Computed values

As measured, unstrained Al (Fm-3m) has a resistivity of 2.82 μΩ cm (300 K) and an electron–phonon coupling constant of 0.38 (by McMillan's formula, inverted McMillan formula from Tc and the Debye temperature). As measured, unstrained Al (fcc, Fm-3m) has a resistivity of 2.65 μΩ cm (300 K). Calculations on Al (Fm-3m) (+2% uniaxial strain along [001], other dimensions held) with PBEsol yield a resistivity from phonons at 300 K (in the basal plane) of 2.534 μΩ cm, a resistivity from phonons at 300 K (along c) of 2.482 μΩ cm, an electron-phonon coupling constant λ of 0.440 and an electrons' mean free path at 300 K of 21.32 nm. With PBEsol, we obtain for ZnSiN2 (P3m1) (remark: without LO-TO splitting) a highest zone-center phonon of 1005 cm-1. With PBEsol, we obtain for LuBi₂O₄Cl (P4/mmm) a lowest optical phonon at the zone centre (negative if imaginary) of 57.38 cm⁻¹, a mean lattice thermal conductivity at 300 K of 5.976 W/(m K), a lattice thermal conductivity across the c axis at 300 K of 8.400 W/(m K), a lattice thermal conductivity along the c axis at 300 K of 1.130 W/(m K) and a mean lattice thermal conductivity at 300 K with a single isotope of each element of 6.001 W/(m K). Experimentally, Cd (P63/mmc) has a volume of 21.59 Å³/atom (diffraction). With r2SCAN, we obtain for hcp Cd (P63/mmc) (remark: doubtful: it relaxed to a cell whose proportions differ from the given one's by over 8%) a volume of 21.9 Å³/atom. In the lab, Pd (Fm-3m) shows a longitudinal speed of sound of 4540 m/s (fcc, 293 K), a transverse speed of sound of 1900 m/s (fcc) and a Debye temperature of 274 K (fcc). With SevenNet-l3i5 (machine-learned potential), we obtain for face-centered cubic palladium a longitudinal speed of sound in a polycrystal of 4.554 km/s, a transverse speed of sound in a polycrystal of 2.156 km/s and an elastic Debye temperature of 289.9 K. In the lab, YIn3 (Pm-3m) shows a volume of 24.33 Å³/atom (diffraction). Calculations on L12 YIn₃ with r2SCAN yield a volume of 24.6 Å³/atom. Calculations on MgPbS₂ (P4/mmm) with r2SCAN yield a density of 5.379 g/cm³, a mean distance to the nearest neighbour of 2.834 Å, a mean distance from Pb to its 6 nearest neighbours of 2.836 Å and a mean distance from Mg to its 6 nearest neighbours of 2.836 Å. Calculations on ordered In₀.₅Al₀.₅N (R3̄m) with PBEsol on HSE06 bands+SOC yield an electron mobility at 300 K (mean over directions) of 1083 cm²/(V s), an electron mobility at 300 K (in the basal plane) of 1026 cm²/(V s), an electron mobility at 300 K (along c) of 1195 cm²/(V s), a hole mobility at 300 K (mean over directions) of 73.24 cm²/(V s), a hole mobility at 300 K (in the basal plane) of 51.97 cm²/(V s) and a hole mobility at 300 K (along c) of 115.8 cm²/(V s).